First-principles data

AlMo$_{3}$CN in P$\bar{3}$m1, no. 164 by r²SCAN+SOC => calculated energy band gap 0.00 eV
intermetallic MgYCu$_{2}$Ga$_{2}$ in P$\bar{3}$m1, no. 164, same cell size and shape as MgYIr$_{2}$Ga$_{2}$ by rev-vdW-DF2 => calculated energy band gap 0.00 eV
hafnium germanide (Hf$_{2}$Ge) in I4/mcm, no. 140, uniaxial [110] strain of +0.5% by OFR2 => calculated energy band gap 0.00 eV; vs expt.: unstrained Hf2Ge (I4/mcm): band gap = 0 eV (metallic, no gap)
CaSO$_{2}$ in Aea2, no. 41 by DFT-HSE06 => calculated energy band gap 3.26 eV
L12 Rh$_{3}$Nb, (111) biaxial strain, ε = -3% by DFT (LDA) => calculated energy band gap 0.00 eV
lanthanum gallium indium oxide (LaGaIn$_{2}$O$_{6}$) in R$\bar{3}$, no. 148 by QSGW => calculated energy band gap 5.27 eV
RbK4AuSb2 in R-3m by DFT-PBEsol => calculated energy band gap 0.92 eV
magnesium tin bromide (MgSnBr$_{6}$) in R$\bar{3}$, no. 148, (0001) plane strained biaxially by +3%, remaining dimensions unchanged by DFT-HSE06 => calculated energy band gap 2.22 eV
aluminum rhodium fluoride (AlRhF$_{6}$) in R$\bar{3}$, no. 148, uniaxial [1$\bar{1}$00] strain of +1.5% by DFT-PBEsol => calculated energy band gap 1.77 eV
cobalt hafnium silicide (Co$_{2}$HfSi$_{2}$) in I4/mmm, no. 139, (110) biaxial strain, ε = -1% by HISS => calculated energy band gap 0.00 eV
L12 TaIr3 in Pm-3m, at 4 GPa by rMS-RPBEl => calculated energy band gap 0.00 eV
Ga4P3As in P-43m, on the lattice of Ga4P3Sb by r²SCAN50 => calculated energy band gap 3.97 eV; vs expt.: GaP0.75As0.25 (alloy, F-43m): band gap = 2.12 eV (300 K, indirect, single-crystal epitaxial film, optical measurement)
intermetallic MnFeInGa in Pmmm, no. 47, (010) plane strained biaxially by -3%, remaining dimensions unchanged by DFT-r2SCAN => calculated energy band gap 0.00 eV
manganese platinum nitride (Mn$_{3}$PtN) in P$\bar{4}$m2, no. 115 by DFT-HSE06 => calculated energy band gap 0.00 eV
silver zinc tin telluride (Ag$_{2}$ZnSnTe$_{4}$) in I$\bar{4}$, no. 82, (001) biaxial strain, ε = +1.5% by WC => calculated energy band gap 0.00 eV
ordered Mg$_{0.5}$Cd$_{0.25}$Zn$_{0.25}$O in R3m, no. 160 by DFT-HSE06 => calculated energy band gap 3.12 eV
titanium tin oxide (TiSnO$_{4}$) in I$\bar{4}$m2, no. 119, (001) biaxial strain, ε = +3% by M08-HX => calculated energy band gap 7.18 eV
rubidium yttrium bismuth sulfide (Rb$_{2}$YBiS$_{4}$) in P2/m, no. 10, at a pressure of 4 GPa by DFT-r2SCAN => calculated energy band gap 2.47 eV
CdGeN$_{2}$ in R3m, no. 160, same cell size and shape as ZnGeN$_{2}$ by r²SCAN+rVV10 => calculated energy band gap 0.00 eV
strontium scandium niobium oxide (Sr$_{2}$ScNbO$_{6}$) in C2/m, no. 12 by HISS => calculated energy band gap 5.27 eV
Al$_{2}$In$_{2}$NP$_{3}$ in Pmm2, no. 25, uniaxial [010] strain of +3% by DFT-r2SCAN => calculated energy band gap 0.50 eV
Sn2SSeTe2 in P3m1 by vdW-DF-cx => calculated energy band gap 0.00 eV
ordered In$_{2}$Si$_{0.5}$Ge$_{0.5}$STe$_{2}$ in Amm2, no. 38, at a pressure of 0.5 GPa by DFT-PBEsol => calculated energy band gap 0.00 eV
ordered Mg$_{0.25}$Cd$_{0.75}$Se in P3m1, no. 156 by GW (G0W0@r²SCAN) => calculated energy band gap 2.05 eV